DFT results

Formula & Space group & Case & expt. & Method & Remark & Result \\
\hline
CsPb2F5 & I4/mmm & - & - & vdW-DF3-opt2 & - & atomic volume 19.3 Å³/atom \\
W3S2Se2Te2 & P3m1 & at 1 GPa & - & r²SCAN+D3(BJ) & - & atomic volume 21.2 Å³/atom \\
TiIrO4 & Cmmm & - & - & DFT (PBEsol) & - & atomic volume 10.5 Å³/atom \\
LaGa6Al & P4/mmm & - & - & r2SCAN meta-GGA & - & atomic volume 19.9 Å³/atom \\
V2Re2S3Te5 & P3m1 & - & - & rVV10 & doubtful & maximum site-projected spin moment 0.882 μ_B \\
TaPd7 & Fm-3m & - & - & PET-MAD-S 1.6 (machine-learned potential) & - & heat of formation -0.29 eV/atom \\
VFe2Ni5 & I4/mmm & - & - & PET-OMat-S (machine-learned potential) & - & G_VRH 87.95 GPa; modulus of elasticity (Hill average) 226.1 GPa; C11 313.2 GPa; C12 59.90 GPa; C13 141.0 GPa; C33 276.0 GPa \\
Al4NPAs2 & P3m1 & at 2 GPa & - & GFN1-xTB (tight binding) & - & atomic volume 18.7 Å³/atom \\
NpAsS & P4/nmm & (001) plane strained biaxially by +1.5%, remaining dimensions unchanged & - & HSE06 hybrid DFT & doubtful: the k-mesh, or the interpolation on it, may be too coarse & net spin moment 1.25 Bohr magnetons per atom \\
Ga2AlAs3 & Cmc21 & - & - & SevenNet-l3i5 (machine-learned potential) & - & atomic volume 23.8 Å³/atom \\
SiO2 & Ama2 & - & SiO2 (P3221): volume 12.56 Å³/atom (298 K, diffraction) & MACE-MPA-0 (machine-learned potential) & - & atomic volume 15.9 Å³/atom \\
NbMnC & P-62m & - & - & PET-OMat-S (machine-learned potential) & - & bulk modulus K 292 GPa \\
Sr2InBi5 & Cmmm & - & - & rVV10 & - & v_t (polycrystal) 1.054 km s⁻¹; Debye temperature derived from elastic moduli 110.8 K \\
CdHg3MgTe5 & R3m & at 6 GPa & - & HSE06 hybrid DFT & - & atomic volume 31.2 Å³/atom \\
alpha-As2Te3 & - & - & band gap 1.0 eV (298 K) & M06-2X & - & calculated lowest direct bandgap 2.579 eV \\
URh2Pb2 & I4/mmm & - & - & DFT (PBEsol) & - & heat of formation 0.32 eV/atom \\
Pt2Co3Rh & Pmm2 & - & - & MACE-MPA-0 (machine-learned potential) & without LO-TO splitting & highest-frequency Γ mode without LO–TO splitting 215 cm⁻¹ \\
Sr2CN2H2 & P-3m1 & - & - & r2SCAN meta-GGA & - & Debye temperature derived from elastic moduli 260.2 K \\
Al2SbBi & P-4m2 & on the lattice of Ga2SbBi & - & DFT-LDA & - & C33 79.10 GPa; C44 35.92 GPa; polycrystalline Poisson's ratio ν (Hill average) 0.282; longitudinal sound velocity v_l (polycrystalline) 4.122 km s⁻¹; v_t (polycrystal) 2.271 km s⁻¹; Debye temperature derived from elastic moduli 243.2 K \\
Pb3SnSeTe2S & Pmm2 & (001) in-plane biaxial strain of -0.8% & - & DFT-LDA & doubtful: the cells may differ in a second way, such as a distortion that only some of them made, so their differences needn't come from the stated change & calculated energy gap 0.00 eV \\
HgCoC4N4Se4 & I-4 & - & - & HSE06 hybrid DFT & - & harmonic average of the effective mass of holes over crystal directions 4.126 mₑ; maximum site-projected spin moment 2.603 μ_B \\
Y3Sc3AsSe5 & Cm & lattice fixed to that of Y3Sc3AsS5 & - & DFT-LDA & - & density of states N(E) averaged over approximately E_F ± 0.4 eV 0.441 states/eV per atom \\
MoWSb3 & Cm & at 1 GPa & - & r2SCAN meta-GGA & - & calculated energy gap 0.00 eV \\
Co2Hf3Si4 & C2/m & - & - & PET-OMat-S (machine-learned potential) & - & G_VRH 76.87 GPa; modulus of elasticity (Hill average) 199.3 GPa; polycrystalline Poisson's ratio ν (Hill average) 0.296; longitudinal sound velocity v_l (polycrystalline) 5.318 km s⁻¹; v_t (polycrystal) 2.862 km s⁻¹; Debye temperature derived from elastic moduli 385.3 K \\
Ni3Au3Ga2 & Pmmm & - & - & SOGGA11 & - & atomic volume 14.6 Å³/atom \\
TaPd & P4/nmm & (001) in-plane biaxial strain of +1.5% & - & DFT (PBEsol) & - & atomic volume 16.3 Å³/atom \\
Pb4P5N3 & R3 & - & - & SCAN & - & density of states N(E) averaged over approximately E_F ± 0.4 eV 0.335 states/eV per atom \\
MnFe4 & C2/m & - & - & optB88-vdW & - & calculated energy gap 0.00 eV \\
HfPdNiAl & P-6m2 & - & - & TM & - & atomic volume 15.3 Å³/atom \\
CdAl2C & P63/mmc & lattice fixed to that of GaAl2C & - & AM05 & - & density of states N(E) averaged over approximately E_F ± 0.2 eV 0.311 states/eV per atom \\
phi-AgIn2 & - & - & - & HSEsol & - & density of states N(E) averaged over approximately E_F ± 0.2 eV 0.305 states/eV per atom \\
SrCu3InS4 & Ama2 & - & - & r2SCAN meta-GGA & - & lowest photon energy hν with α ≥ 10 μm⁻¹ 2.264 eV; spectral reflectance at 589 nm 26.89 %; RI at 589 nm 3.114; imaginary refractive index (589 nm) 0.335; RI at 193 nm 2.039; imaginary refractive index (193 nm) 1.635 \\